vdW-DF2 gives a 2D form of TaSe2 (tantalum diselenide) (No. 166) (layer count 1) a D(E) averaged from about 0.2 eV below to about 0.2 eV above EF of 0.704 states/eV per atom.

r2SCAN+rVV10 gives BaSbO3 (C2/m) a calculated band gap of 0.90 eV. In the lab, BaSbO3 (breathing-distorted cubic perovskite, Fm-3m) shows a smallest direct gap of 2.54 eV (powder, 300 K, diffuse reflectance spectroscopy).

PBEsol gives Zr2Fe8Si3Ge (Amm2) a crystal density of 7.508 g cm⁻³, a mean distance to the closest neighbouring atom of 2.354 Å, an a of 3.687 Å, a unit cell dimension b of 9.747 Å, a c-axis lattice parameter of 9.676 Å and a Si–neighbour distance averaged over the 6 closest atoms of 2.309 Å.

HSE06 predicts that an Ag dopant on a Ti site (Ag_Ti) in Ti3Se4 (No. 176) (site fraction 1/12) (remark: doubtful: the average over energy may be far from the value at the Fermi level itself, and can even change the other way) has a D(E) averaged from about 0.4 eV below to about 0.4 eV above EF of 0.383 states/eV per atom.

r²SCAN gives a Co dopant on a Li site (Co_Li) in LiCaGaN2 (No. 14) (25% Co doping) a total spin magnetic moment of the cell of 2 μ_B and a maximum spin magnetic moment on a single atom of 1.756 μ_B.

HSE06 predicts that the Ti2PtCuAl2 (11-20) surface (No. 187) (film thickness 6.5 Å) has a calculated band gap of 0.00 eV.

AM05 gives ThCr2Si2-type LaCo2Si2 (I4/mmm) a D(E) averaged from about 0.4 eV below to about 0.4 eV above EF of 0.799 states/eV per atom.

HSE06 gives the ordered W0.5Mo0.5 (010) surface (No. 38) (film thickness 8.9 Å) an electron work function of 4.83 eV.

PBEsol gives a Co dopant on a Pt site (Co_Pt) (site 1 of 3) in BaPt2P3 (No. 14) (site fraction 1/8) (remark: doubtful) a total spin magnetic moment of the cell of 0.500 μ_B and a maximum spin magnetic moment on a single atom of 0.298 μ_B.

r²SCAN predicts that the SrCaAg3 (001) surface (No. 63) (film thickness 9.3 Å) has a surface energy γ of 0.75 J/m^2.

PBEsol predicts that neutral interstitial He (He_i) in double perovskite Ca2FeSbO6 (40-atom supercell, referenced to the pure elements) (remark: not the ground state) has an energy of formation of 1.63 eV.

HSE06 gives an Au dopant on a Ge site (Au_Ge) in chalcopyrite zinc germanium arsenide (site fraction 1/8) a calculated maximum bandgap in the neighbourhood of the Fermi energy of 0.375 eV and a calculated energy separation between the highest filled and lowest empty states of 0.000 eV. When undoped ZnGeAs2 (chalcopyrite, I-42d) is measured, the band gap is 1.15 eV (at Γ).

r²SCAN gives the CaAg4P2 (001) surface (No. 136) (film thickness 4.1 Å) a surface energy γ of 0.77 J/m^2.

HISS predicts that MgSnGe2O6 (No. 15) has a calculated band gap of 3.65 eV.

r2SCAN+rVV10 predicts that neutral interstitial H (H_i) in LaCoC (No. 131) (24-atom supercell, referenced to the pure elements) has an energy of formation of -0.62 eV.

LDA predicts that LiAg3Lu4Te8 (No. 164) (remark: doubtful: it includes the strain energy of another functional's geometry) has a ΔHf of -0.89 eV/atom.